Calculated properties

At the vdW-DF3-opt1 level, Na2LiRhH6 (space group Fm-3m) shows a longitudinal sound speed in the polycrystalline material of 5.547 km s⁻¹, a polycrystalline transverse sound velocity of 3.444 km s⁻¹ and a Debye temperature from elastic wave velocities of 538.1 K.
According to r2SCAN meta-GGA, Hg₃S₂Te (space group Imm2) has a ΔEf of -0.2 eV atom⁻¹.
According to HSE06 hybrid DFT, B3 SrTe has a theoretical Eg (direct) of 3.676 eV. In the lab, SrTe (Fm-3m) shows a smallest direct gap of 3.6 eV (optical spectroscopy).
According to DD-r2SCANH, Ca5B3O9F (space group Cm) (+1.5% uniaxial strain along [010], other dimensions held) has a theoretical Eg (direct) of 8.017 eV.
According to SevenNet-0 (machine-learned potential), CsKRbLaI6 (space group R3) has an atomic volume of 58 A^3/atom.
At the LAK level, RbTlPb₂Cl₆ (space group R3) shows an effective mass of electrons of 1.09 m0.
According to GGA-PBEsol, InAl₃P₃Sb (space group Pmm2) (+1.5% (001) biaxial strain) has a theoretical electronic band gap of 0.9 eV.
At the GGA-PBEsol level, Sc2S2Te (space group Immm) (+4.5% biaxial strain in the (100) plane, other dimensions held) (remark: without LO-TO splitting) shows a highest phonon wavenumber at q = 0 (without LO–TO splitting) of 282 cm⁻¹.
At the GGA-PBEsol level, low cristobalite (SiO₂) (+1% [001] uniaxial strain) (remark: without LO-TO splitting) shows a highest phonon wavenumber at q = 0 (without LO–TO splitting) of 1182 cm⁻¹. As measured, unstrained SiO2 (P41212) has a highest zone-centre phonon of 1196 cm⁻¹ (powder, infrared spectroscopy).
At the WC level, Cu₇Si (space group Fm3̄m) shows an atomic volume of 12 A^3/atom.
According to r2SCAN0, RbAuS (space group Cmcm) (cell parameters taken from CsAuS) has a theoretical Eg (direct) of 3.943 eV.
According to HISS, Be₂CuAlTe₄ (space group I4̄2m) (at p = 3 GPa) has a theoretical Eg (direct) of 2.649 eV.
At the HSE06 hybrid DFT level, HfPtGa (space group P6₃/mmc) shows a K0 of 160 GPa.
At the PET-OMat-S (machine-learned potential) level, GeHf3C3Sn (space group Amm2) shows an atomic volume of 19 A^3/atom.
At the DFT-LDA level, YNiSb (space group F-43m) (-1.2% biaxial strain in the (001) plane) shows a theoretical electronic band gap of 0.3 eV.
At the HSE06 hybrid DFT level, BaMg3Te4 (space group Pm-3m) shows an atomic volume of 32 A^3/atom.
At the GGA-PBEsol level, K₂MgZnAs₂ (space group P4̄m2) (remark: doubtful) shows a mh* (harmonic average over directions) of 0.482 m0.
At the PBEsol+SOC level, VFeO₃ (space group R3c) shows a magnetic moment per atom of 0.9 μB/atom. In experiments on VFeO3 (phase not stated), the saturation moment per atom is 0.03 μB (4.2 K, at 11 kG, weak net moment, vibrating coil magnetometer).
At the DD-RSH-CAM level, YTaN₂O (space group Pmc2₁) shows a theoretical Eg (direct) of 3.277 eV. Measurements on YTaN2O (alloy, Pnma) find a band gap of 2.1 eV (diffuse reflectance).
At the r2SCAN+D3(BJ) level, ZrPtS₃Se (space group Cm) shows an a of 6.307 Å, a b-axis length of 3.642 Å, a c of 11.21 Å, a ρ_calc of 5.953 g/cm^3, an avg. NN distance rNN of 2.499 Å and an average nearest-neighbor distance around Zr (CN = 6) of 2.558 Å.
At the MACE-MPA-0 (machine-learned potential) level, Ag2ZnSiS4 (space group Pc) (-3% uniaxial strain along [001]) shows a lowest Γ-point phonon frequency excluding acoustic modes (imaginary reported as negative) of 30.05 cm⁻¹.
According to r2SCAN meta-GGA, CdHg₂Zn₂Se₅ (space group I4̄m2) (cell parameters taken from MgHg₂Zn₂Se₅) has an avg. NN distance rNN of 2.547 Å and an average nearest-neighbor distance at the 4-coordinate Cd site of 2.621 Å.
According to MACE-MPA-0 (machine-learned potential), Y₂Rh₆BC (space group Fm3̄m) has a modulus of rigidity (Hill average) of 75.39 GPa, an E_VRH of 198.4 GPa, a single-crystal elastic constant C11 of 292.0 GPa, a single-crystal elastic constant C12 of 123.1 GPa, a single-crystal elastic constant C44 of 69.90 GPa and a Poisson's ratio (Hill) of 0.316.
According to r2SCAN+SOC, Mg₄IrAgGe₂ (space group P6̄m2) has an atomic volume of 18 A^3/atom.